DFT results

compound, symmetry, system, theory, remark, result, experiment
SrScZn4, Pmmm, -, PBEsol, without LO-TO splitting, top zone-centre optical mode 219 1/cm, -
CsZn4P2As, P4/mmm, -, r2SCAN+D3(BJ), -, E_f -0.39 eV/atom, -
CdHgZn3Se5, R3m, -, PET-OMAD-S (machine-learned potential), -, "lowest Γ-point phonon frequency excluding acoustic modes (imaginary reported as negative) 22.71 1/cm; orientation-averaged phonon thermal conductivity at room temperature 1.625 W/m-K; basal-plane (⊥ c) lattice thermal conductivity at room temperature 2.138 W/m-K; mean phonon thermal conductivity κ_ph at room temperature, excluding phonon-isotope scattering 1.657 W/m-K", -
YNbO4, Cmcm, -, r2SCAN, without LO-TO splitting, top zone-centre optical mode 891 1/cm, "YNbO4 (M fergusonite (monoclinic), C2/c): highest zone-centre phonon 832 cm⁻¹ (Raman-active modes only, Raman spectroscopy)"
AlBN2, Cm, -0.75% biaxial strain in the (001) plane, LDA, -, E(ε) − E(0) 1.780 meV atom⁻¹; half-trace of the in-plane stress tensor (compression negative) -4.207 GPa, -
fluorite-type NiSi2, -, "ε_biax = +3.6% in the (111) plane, all other strains zero", MACE-MPA-0 (machine-learned potential), -, lowest Γ-point phonon frequency excluding acoustic modes (imaginary reported as negative) 223.4 1/cm, -
2H-WTe2, -, "+1.6% [0001] uniaxial strain, lateral dimensions fixed", LDA, -, lowest Γ-point phonon frequency excluding acoustic modes (imaginary reported as negative) 22.83 1/cm, -
TaNb3Se2, P4mm, -, HSE06+D3(BJ), -, volume 17.1 Å3/atom, -
Mo2SbP, Pmn21, -, PET-MAD-S 1.6 (machine-learned potential), -, lowest Γ-point phonon frequency excluding acoustic modes (imaginary reported as negative) 117.1 1/cm, -
Mg2ZnCdS4, I-4, -, r2SCAN+D3(BJ), -, conduction-band effective mass 0.24 m_0, -
LaAu2In2, I4/mmm, -, MS2, -, electronic DOS in a window of about ±0.2 eV centered on the Fermi energy 0.528 states/eV per atom, -
Al4P3As, Amm2, -4.5% (010) biaxial strain, r2SCAN, -, E(ε) − E(0) 49.96 meV atom⁻¹; half-trace of the in-plane stress tensor (compression negative) -8.578 GPa, -
SrCu2Se2, P-3m1, -, HSE06, -, calculated VBM–CBM gap 1.66 eV, -
ilmenite-type ZnSnO3, R-3, +3% biaxial strain in the (0001) plane, GLLB-SC, -, calculated VBM–CBM gap 3.08 eV, "unstrained ZnSnO3 (R-3): optical gap 3.7 eV (at an unstated temperature, by optical absorption)"
GeSiO4, P2_1/c, -, r2SCAN, -, unit-cell parameter a 5.101 Å; lattice parameter b 4.307 Å; c lattice constant 5.101 Å; density 5.348 g/cm^3; mean NN distance 1.782 Å; conventional unit cell angle β 114.1 degrees, -
alpha-rhombohedral B, -, -, r2SCAN, -, polycrystalline shear modulus in the Voigt-Reuss-Hill approximation 209.7 GPa; VRH-averaged elastic modulus E 474.7 GPa; C11 463.2 GPa; C12 111.5 GPa; C13 40.60 GPa, "B (phase not stated): shear modulus 170 GPa (296 K, fiber); B (rhombohedral, R-3m): Young's modulus 400 GPa"